Calculated properties

| Formula | Space group | Functional | Remark | top zone-centre optical mode [cm-1] | experiment |
|---|---|---|---|---|---|
| BN | P-6m2 | LDA | without LO-TO splitting | 1392 | BN (hexagonal, AA' stacking, P63/mmc): highest zone-centre phonon = 1367 cm⁻¹ (infrared spectroscopy) |